DFT results

| compound | space group | measured | method | result |
|---|---|---|---|---|
| Rb2TeBr6 | Fm-3m, cubic | a = 10.774 Å (synchrotron powder X-ray diffraction) | LDA | density 4.563 g cm⁻³; average nearest-neighbor distance 2.903 Å; unit-cell parameter a 10.42 Å; mean shortest distance from Br to any other atom 2.680 Å |
| CdBi2O6 | Pmn2_1, orthorhombic | - | r2SCAN | density 8.167 g cm⁻³; average nearest-neighbor distance 2.113 Å; unit-cell parameter a 7.985 Å; unit-cell parameter b 5.770 Å; c lattice constant 5.528 Å; mean bond length at the Cd site for 6-fold coordination 2.325 Å |
| Sn3PbO4 | I4mm, tetragonal | - | PBE+D3(BJ) | density 7.149 g cm⁻³; average nearest-neighbor distance 2.247 Å; unit-cell parameter a 5.488 Å; c lattice constant 9.676 Å; mean bond length at the Pb site for 4-fold coordination 2.375 Å; mean bond length at the Sn site for 4-fold coordination 2.229 Å |
| In3Al3AsP2Bi3 | Cm, monoclinic | - | PBE | density 5.452 g cm⁻³; average nearest-neighbor distance 2.549 Å; unit-cell parameter a 7.639 Å; unit-cell parameter b 13.23 Å; c lattice constant 7.604 Å; angle β between the conventional lattice vectors a and c 109.5 ° |
| B6N3As2P | P31m, trigonal | - | PBE | density 4.178 g cm⁻³; average nearest-neighbor distance 1.722 Å; unit-cell parameter a 5.149 Å; c lattice constant 4.981 Å; mean bond length at the P site for 4-fold coordination 1.891 Å; mean bond length at the As site for 4-fold coordination 1.977 Å |
| Cs4SnPb3I12 | I4/m | - | PBE | density 4.610 g cm⁻³; average nearest-neighbor distance 3.363 Å; unit-cell parameter a 12.46 Å; c lattice constant 12.96 Å; mean bond length at the Sn site for 6-fold coordination 3.193 Å; mean bond length at the Pb site for 6-fold coordination 3.237 Å |
| ScBi3O4S2 | Amm2, orthorhombic | - | PBEsol | density 8.023 g cm⁻³; average nearest-neighbor distance 2.341 Å; unit-cell parameter a 5.314 Å; unit-cell parameter b 5.313 Å; c lattice constant 11.73 Å; mean bond length at the Bi site for 4-fold coordination 2.295 Å |
| Cd2Hg2MgZn3Se8 | Cm, monoclinic | - | PBE | density 5.653 g cm⁻³; average nearest-neighbor distance 2.548 Å; unit-cell parameter a 12.07 Å; unit-cell parameter b 8.482 Å; c lattice constant 8.480 Å; angle β between the conventional lattice vectors a and c 90.00 ° |
| Mn2VPO7 | Cm, monoclinic | - | PBEsol | density 3.966 g cm⁻³; average nearest-neighbor distance 1.694 Å; unit-cell parameter a 6.358 Å; unit-cell parameter b 8.511 Å; c lattice constant 4.818 Å; angle β between the conventional lattice vectors a and c 102.7 ° |
| Co2TiSnO6 | R3, rhombohedral | - | PBEsol | density 5.979 g cm⁻³; average nearest-neighbor distance 1.963 Å; unit-cell parameter a 5.126 Å; c lattice constant 13.93 Å; mean bond length at the Co site for 6-fold coordination 2.076 Å |
| Al3Ga3As4P2 | Cm, monoclinic | - | PBEsol | density 4.113 g cm⁻³; average nearest-neighbor distance 2.402 Å; unit-cell parameter a 17.23 Å; unit-cell parameter b 3.961 Å; c lattice constant 7.926 Å; angle β between the conventional lattice vectors a and c 103.3 ° |
| Hf2TiSi3C6 | Cm | - | PBE | density 6.079 g cm⁻³; average nearest-neighbor distance 1.963 Å; unit-cell parameter a 5.660 Å; unit-cell parameter b 9.805 Å; c lattice constant 5.836 Å; angle β between the conventional lattice vectors a and c 108.8 ° |